DFT-PBEsol predicts that In2Ga5N7 [I-4m2] (+1.6% biaxial strain in the (001) plane) has a cell volume per atom of 12.6 A^3/atom.
DFT-PBEsol gives Zr2Co2In [P4/mbm] a cell volume per atom of 16.4 A^3/atom.
DFT-PBE predicts that orthorhombic Au1 In4 [#68] (biaxially strained by +0.75% in the (001) plane) has a lattice constant a of 6.475 Å, a length of lattice vector b of 12.48 Å, a length of lattice vector c of 6.491 Å, a calculated density of 8.309 g/cc, an avg. NN distance r$_{NN}$ of 2.904 Å and a shortest Au–neighbor distance in the first coordination shell of 2.904 Å.
DFT-HSE06 predicts that β-trisilicon tetranitride (biaxially strained by +3% in the (11$\bar{2}$0) plane) has a computed E$_{g}$ (direct) of 5.521 eV. In experiments on unstrained Si3N4 (γ, spinel, Fd-3m), the band gap is 5.05 eV.
DFT-PBEsol gives rutile TiO2 [P42/mnm] an elastic stiffness constant C$_{33}$ of 500.1 GPa, an elastic stiffness constant C$_{44}$ of 120.0 GPa and a polycrystalline Poisson's ratio ν (Hill average) of 0.289. As measured, TiO2 (P42/mnm) has a C33 of 484 GPa (single crystal, 300 K), a C44 of 123.9 GPa (rutile, single crystal) and a Poisson's ratio of 0.277 (rutile, single crystal, 298 K, Hill average from single-crystal constants, ultrasonic pulse).
PET-OMat-S (machine-learned potential) gives monoclinic zirconium(IV) oxide a G$_{H}$ of 83.25 GPa, an E$_{Hill}$ of 218.4 GPa, a polycrystalline Poisson's ratio ν (Hill average) of 0.311, a polycrystalline longitudinal sound velocity of 7.326 km s⁻¹, a transverse acoustic velocity v$_{T}$ in polycrystalline form of 3.833 km s⁻¹ and a Debye temperature from elastic wave velocities of 557.0 K. Experimentally, it has a shear modulus of 97 GPa (baddeleyite), a Young's modulus of 240 GPa (monoclinic, ceramic) and a Poisson's ratio of 0.3 (monoclinic, ceramic). Experimentally, ZrO2 (phase not stated) has a longitudinal speed of sound of 7020 m/s (ceramic, sample density 5.70 g/cm3) and a transverse speed of sound of 3660 m/s (ceramic, sample density 5.70 g/cm3).
DFT (LDA) gives hexagonal GaAs (gallium monoarsenide) [#194] (remark: doubtful: it includes the strain energy of another functional's geometry) an energy difference ΔE with respect to the zincblende phase of 302.4 meV per atom.
DFT (LDA) predicts that TiSiO4 [Cmmm] has an electron effective mass m* of 0.83 m₀.
DFT (LDA) predicts that monoclinic Al1 In1 Se2 Te1 [#8] (uniaxially strained by -0.75% along [100]) has a DOS near E$_{F}$ (about ±0.2 eV) of 0.161 states/eV per atom.
DFT (LDA) gives cubic trivanadium silicide a DOS near E$_{F}$ (about ±0.2 eV) of 1.522 states/eV per atom.
PBE+D3(BJ) gives orthorhombic AuO$_{2}$ (gold dioxide) [#63] a DOS near E$_{F}$ (about ±0.2 eV) of 0.771 states/eV per atom.
GLLB-SC gives tetragonal Al1 In5 P6 [#115] (P = 6 GPa) an electron effective mass m* of 0.19 m₀.